At the r2SCAN level, intermetallic NiFe (space group R-3m) shows a net spin moment of 1.7 μ_B/atom. Measurements on Fe0.5Ni0.5 (alloy, Fm-3m) find a saturation moment per atom of 1.69 μB (experimental value quoted from Swartzendruber et al.).

At the PBEsol level, the (11-20) surface of MnHgTe₂ (manganese mercury telluride) (space group R3m) (9.1 Å film) (remark: not the ground state) shows a net spin moment of 1.2 μ_B/atom.

According to PBEsol, a (111)-oriented fcc Co surface (12.0 Å film) has a net spin moment of 1.6 μ_B/atom.

According to PBE, a (001)-oriented orthorhombic MnP surface (11.7 Å film) has a net spin moment of 0.8 μ_B/atom.

According to PBEsol, the (110) surface of B2 CoFe (space group Pm-3m) (7.9 Å film) has a net spin moment of 2.2 μ_B/atom.

At the PBEsol level, a (11-20)-oriented EuSrAsI surface (space group R3m) (4.5 Å film) shows a net spin moment of 1.8 μ_B/atom.

According to PBE+D3(BJ), a freestanding sheet of VSnSe₄ (vanadium tin selenide) (space group C2/m) (2 layers) has a net spin moment of 0.1 μ_B/atom.

According to LDA, a (100)-oriented intermetallic FeCoNi surface (space group Imm2) (3.6 Å film) (remark: doubtful) has a net spin moment of 1.7 μ_B/atom.

At the rSCAN level, TiVWNbO₈ (space group Pmmm) shows a net spin moment of 0.3 μ_B/atom.

At the r2SCAN level, CrAs (chromium arsenide) (space group Pnma) shows a net spin moment of 1.3 μ_B/atom. In experiments on CrAs (zincblende, F-43m), the saturation moment per atom is 1.5 μB (film, 300 K, epitaxial on GaAs(001), field in plane, SQUID magnetometry).

According to LDA+U, half-Heusler DyNiSb has a net spin moment of 1.7 μ_B/atom.

At the LDA level, a (100)-oriented Mn₂SiGe surface (space group P2₁) (13.8 Å film) shows a net spin moment of 0.7 μ_B/atom.

According to r2SCAN, a (0001)-oriented film of intermetallic Fe₃Sn (about 8 Å thick, with Ge for the outermost Sn) has a net spin moment of 2.0 μ_B/atom.

According to PBE, the (11-20) surface of CoCu (space group P-6m2) (8.6 Å film) has a net spin moment of 0.8 μ_B/atom.

According to PBE, a (110)-oriented CsCl-type CoTi surface (16.9 Å film) (remark: doubtful) has a net spin moment of 0.3 μ_B/atom.

At the vdW-DF level, a (0001)-oriented intermetallic MnZn₃ surface (space group P6₃/mmc) (6.5 Å film) shows a net spin moment of 0.9 μ_B/atom.

At the RPBE level, a (110)-oriented L21 MnAu₂Al surface (4.5 Å film) shows a net spin moment of 1.1 μ_B/atom.

According to PBEsol, intermetallic CoCuAl₂ (space group P4/mmm) has a net spin moment of 0.1 μ_B/atom.

According to PBE+D3(BJ), Fe₃SSe₂ (space group P3m1) has a net spin moment of 0.7 μ_B/atom.

At the PBEsol level, the (010) surface of FePdNi (space group Imm2) (5.3 Å film) shows a net spin moment of 1.4 μ_B/atom.

According to AM05+U, VNbO₄ (vanadium niobium oxide) (space group Pmn2₁) has a net spin moment of 0.3 μ_B/atom.

At the PBE level, a (001) film of CoPd (about 9 Å thick ({311} on the underlying cubic axes), with Rh for the outermost Pd) shows a net spin moment of 1.3 μ_B/atom.

According to PBE, the (001) surface of FeF2 (space group P42/mnm) (5.6 Å film) (remark: not the ground state) has a net spin moment of 1.3 μ_B/atom.

At the BLYP level, the (110) surface of FeCoPt2 (space group Pmmm) (4.3 Å film) shows a net spin moment of 1.5 μ_B/atom.

At the revPBE level, a (001)-oriented film of FeB (iron boride) (about 8 Å thick, with Ni for the outermost Fe) shows a net spin moment of 0.6 μ_B/atom.

At the PBE level, the (100) surface of HfCoNiSi2 (space group I-4m2) (5.6 Å film) shows a net spin moment of 0.0 μ_B/atom.

At the r2SCAN level, VNbSe₄ (vanadium niobium selenide) (space group P2₁/c) shows a net spin moment of 0.3 μ_B/atom.

According to PBE, a (11-20)-oriented intermetallic CoPdNi surface (space group P3m1) (5.3 Å film) has a net spin moment of 1.0 μ_B/atom.

According to PBE, Mn₂AlSb (manganese aluminum antimonide) (space group P2₁) has a net spin moment of 1.0 μ_B/atom.

According to r2SCAN, Co₃NiH₄ (cobalt nickel hydride) (space group Pm-3m) has a net spin moment of 0.6 μ_B/atom.

According to PBE, the (11-20) surface of LiMnS₂ (lithium manganese sulfide) (space group R-3m) (7.0 Å film) (remark: not the ground state) has a net spin moment of 1.0 μ_B/atom.

At the revPBE level, a (010)-oriented film of CrMnAs₂ (chromium manganese arsenide) (about 12 Å thick (on the ordered crystal's own axes), with Fe for the outermost Cr) shows a net spin moment of 0.9 μ_B/atom.